Computed values

According to HSE06 hybrid DFT, orthorhombic NdCrGeO5 [Pbam] (remark: 4f levels left out) has a computed E_g of 4.74 eV.
According to r2SCAN+rVV10, rhombohedral Cs6Rb2AuTl6In5 [R-3c] has a computed E_g of 0.76 eV.
According to HSE06 hybrid DFT, orthorhombic Ba4Bi2S [Pbam] has a computed E_g of 0.60 eV.
According to HSE06 hybrid DFT, GaNbO4 [I41md] has a computed E_g of 3.52 eV.
According to DD-r2SCANH with spin-orbit coupling, trigonal KCu3Se2 [P-3m1] has a computed E_g of 2.25 eV.
According to HSE06 with spin-orbit coupling, monoclinic TlAsSe2 [Cc] has a computed E_g of 1.15 eV.
According to HSE06 hybrid DFT, monoclinic Zn4Al4Sb3AsTe4 [Pm] has a computed E_g of 1.98 eV.
At the r2SCAN meta-GGA level, tetragonal Ba2MoO5 [P4mm] shows a computed E_g of 3.03 eV.
Experiment gives Ga2O3 (monoclinic beta, C2/m) a band gap of 4.56 eV (ceramic, UV-vis absorption). According to HSE06 hybrid DFT, delta-gallia has a computed E_g of 4.32 eV.
At the r2SCAN+rVV10 level, ZrTc2Zn [Fm-3m] shows a computed E_g of 0.00 eV.
According to HSE06 hybrid DFT, tetragonal InGaTe5 [I-4] has a computed E_g of 1.67 eV.
According to r2SCANh, hexagonal Mg2Ti3O8 [P63mc] has a computed E_g of 4.11 eV.
At the HSE06 hybrid DFT level, La2Be2TiO7 [P-421m] shows a computed E_g of 5.62 eV.
At the HSE06 hybrid DFT level, monoclinic La2ScAlO6 [P21/c] shows a computed E_g of 6.05 eV.
In experiments on Bi2Ti2O7 (pyrochlore, Fd-3m), the band gap is 2.8 eV (approximate). At the r2SCAN meta-GGA level, Bi2Ti2O7 [I-42d] shows a computed E_g of 2.78 eV.
At the r2SCAN+rVV10 level, tetragonal Na2ZnSnO4 [I-4] shows a computed E_g of 2.03 eV.